Formula & Symmetry & System & Theory & Remark & Result & lab value \\
\hline
TiZnCS & R3m, rhombohedral & - & PBE & without LO-TO splitting & highest-frequency Γ mode without LO–TO splitting 801 cm⁻¹ & - \\
AlZnRe2Mo2 & Cm, monoclinic & +3.6% biaxial strain in the (100) plane, other dimensions held & PBEsol & - & density of states within about 0.2 eV of the Fermi energy 0.581 states/eV per atom; energy difference ΔE with respect to the unstrained lattice 57.41 meV/atom; mean biaxial stress (tension positive) 16.28 GPa & - \\
PbGaSnH & P3m1 & - & r2SCAN & - & mean magnitude of the group velocity on the Fermi surface 5.797 10⁵ m/s & - \\
Ga2SeS & - & 2D form & PBE & - & mean distance to the closest neighbouring atom 2.415 Å; thickness between the outermost atoms 4.957 Å; a-axis length 3.734 Å; cell parameter along the b axis 19.38 Å; average nearest-neighbor distance at the 4-coordinate Ga site 2.447 Å & - \\
Ni3PdSi4 & Pm, monoclinic & - & LDA & - & formation energy from the elements -0.59 eV/atom & - \\
WHfO5 & I4mm, tetragonal & - & PET-OMAD-S (machine-learned potential) & - & lowest zone-center optical phonon frequency (negative if imaginary) -167.8 cm⁻¹ & - \\
cupric telluride & P63/mmc, hexagonal & - & optB86b-vdW & - & calculated E_gap 0.00 eV & - \\
HfZrPb2O6 & P4mm, tetragonal & - & mBJ & - & calculated E_gap 3.30 eV & - \\
NiCo2RuSi8 & P4/mmm, tetragonal & at 4 GPa & LAK & - & density of states within about 0.4 eV of the Fermi energy 0.297 states/eV per atom & - \\
Bi3TeSe2 & P-3m1, trigonal & +3% biaxial strain in the (0001) plane, other dimensions held & PBE+D3(BJ) & - & mean distance to the closest neighbouring atom 3.006 Å; shortest Bi nearest-neighbour distance 2.920 Å; longest center-to-vertex distance in the Bi coordination polyhedron 3.495 Å & - \\
AlBN2 & Cm, monoclinic & at 4 GPa & rev-vdW-DF2 & - & a-axis length 13.06 Å; cell parameter along the b axis 2.693 Å; unit-cell edge length c 7.674 Å; density 2.824 g/cm^3; mean distance to the closest neighbouring atom 1.567 Å; shortest B nearest-neighbour distance 1.440 Å & - \\
BaSnP2O8 & C2/m & +0.8% uniaxial strain along [001] & PBEsol & - & energy difference ΔE with respect to the unstrained lattice 0.313 meV/atom; σ_uniaxial (tensile > 0) 0.848 GPa & - \\
MgAlCH & P4/mmm, tetragonal & +1.5% uniaxial strain along [110], other dimensions held & RPBE & without LO-TO splitting & highest-frequency Γ mode without LO–TO splitting 889 cm⁻¹ & - \\
Nb3Si & I-4, tetragonal & -1.5% biaxial strain in the (001) plane & PBE & - & a-axis length 10.15 Å; unit-cell edge length c 5.228 Å; density 7.566 g/cm^3; mean distance to the closest neighbouring atom 2.587 Å; shortest Si nearest-neighbour distance 2.598 Å; longest center-to-vertex distance in the Si coordination polyhedron 3.163 Å & unstrained Nb3Si (Ti3P type, P42/n): density 7.53 g/cm³ \\
TaCrS4 & P-6m2, hexagonal & at 1 GPa & optB88-vdW & - & V/N 17.8 Å3/atom & - \\
NaBaIn3P4 & P-43m & - & RPBE+D3 & without LO-TO splitting & highest-frequency Γ mode without LO–TO splitting 350 cm⁻¹ & - \\
K2AgInF6 & Fm-3m & - & PBEsol & - & lowest zone-center optical phonon frequency (negative if imaginary) -97.77 cm⁻¹ & - \\
V3TiLi4O10 & P-4m2, tetragonal & - & PBE+U & - & a-axis length 6.720 Å; unit-cell edge length c 4.565 Å & - \\
TiHfPb2O6 & P4/mmm, tetragonal & - & r2SCAN+rVV10 & - & hole effective mass (harmonic mean over directions) 0.455 m0 & - \\
PbSiGe2 & P-4m2 & +1.2% uniaxial strain along [100] & r2SCAN & doubtful & density of states within about 0.2 eV of the Fermi energy 0.054 states/eV per atom & - \\
copper indium oxide & P63/mmc, hexagonal & on the lattice of CuGaO2 & HSE06 & - & calculated Eg (direct) 3.457 eV & - \\
ZrHf3O8 & C2/m, monoclinic & - & LDA & - & V/N 12.2 Å3/atom & - \\
naquite (iron monosilicide) & - & - & r2SCAN & without LO-TO splitting & highest-frequency Γ mode without LO–TO splitting 489 cm⁻¹ & highest zone-centre phonon 454 cm⁻¹ (cubic B20, single crystal, 4 K, far-infrared reflectivity) \\
titanium disulphide & - & 2D form & PBEsol & - & mean 2D Young's modulus 85.09 N/m & - \\